According to PBEsol, ThCr2Si2-type LuIr<sub>2</sub>Si<sub>2</sub> [I4/mmm, tetragonal] has a density ρ of 12.89 g cm⁻³, a mean nearest-neighbour (NN) spacing of 2.507 Å, a cell parameter a of 4.022 Å, a cell parameter along the c axis of 9.807 Å and a mean bond length between the Lu site and its 16 nearest neighbours of 3.124 Å. When LuIr2Si2 (I4/mmm) is measured, a = 4.031, c = 9.807 Å (powder X-ray diffraction of crushed crystals). According to PBEsol, tetragonal potassium mercury fluoride K<sub>2</sub>HgF<sub>4</sub> [I4/mmm, tetragonal] has a density ρ of 4.309 g cm⁻³, a mean nearest-neighbour (NN) spacing of 2.319 Å, a cell parameter a of 4.581 Å, a cell parameter along the c axis of 13.03 Å and a mean bond length between the K site and its 9 nearest neighbours of 3.024 Å. At the rev-vdW-DF2 level, hexagonal WVSe<sub>2</sub>Te<sub>2</sub> [P-6m2, hexagonal] shows a density ρ of 7.892 g cm⁻³, a mean nearest-neighbour (NN) spacing of 2.621 Å, a cell parameter a of 3.410 Å, a cell parameter along the c axis of 13.54 Å and a mean bond length between the V site and its 6 nearest neighbours of 2.674 Å. According to PBEsol, tetragonal calcium lead titanium oxide CaPbTi<sub>2</sub>O<sub>6</sub> [P4/mmm, tetragonal] has a density ρ of 6.206 g cm⁻³, a mean nearest-neighbour (NN) spacing of 2.102 Å, a cell parameter a of 5.499 Å, a cell parameter along the c axis of 3.885 Å and a mean bond length between the Ca site and its 12 nearest neighbours of 2.729 Å. According to PBEsol, CsCl-type MnPd (+1% uniaxial strain parallel to [001]) has a density ρ of 9.491 g cm⁻³, a mean nearest-neighbour (NN) spacing of 2.637 Å, a smallest first-neighbour distance of palladium of 2.637 Å, a longest center-to-vertex distance in the Pd coordination polyhedron of 2.637 Å and an avg. transverse strain ε<sub>T</sub> of -0.748 %. At the rVV10 level, orthorhombic Hg<sub>2</sub>SSe [Amm2, orthorhombic] shows a density ρ of 8.558 g cm⁻³, a mean nearest-neighbour (NN) spacing of 2.724 Å, a cell parameter a of 3.910 Å, a b-axis length of 3.779 Å, a cell parameter along the c axis of 13.45 Å and a mean bond length between the Hg site and its 5 nearest neighbours of 2.842 Å. At the r2SCAN level, trigonal SiC [P3m1, trigonal] shows a density ρ of 3.129 g cm⁻³, a mean nearest-neighbour (NN) spacing of 1.826 Å, a cell parameter a of 3.073 Å, a cell parameter along the c axis of 10.41 Å and a mean bond length between the C site and its 4 nearest neighbours of 1.859 Å. In experiments on SiC (hexagonal, P63mc), the density is 3.21 g/cm³ (293 K). At the PBEsol level, monoclinic gold indium sulfide AuInS<sub>3</sub> [C2/c, monoclinic] shows a density ρ of 6.312 g cm⁻³, a mean nearest-neighbour (NN) spacing of 2.397 Å, a cell parameter a of 5.350 Å, a b-axis length of 11.78 Å, a cell parameter along the c axis of 7.205 Å and a β (conventional cell) of 108.9 deg.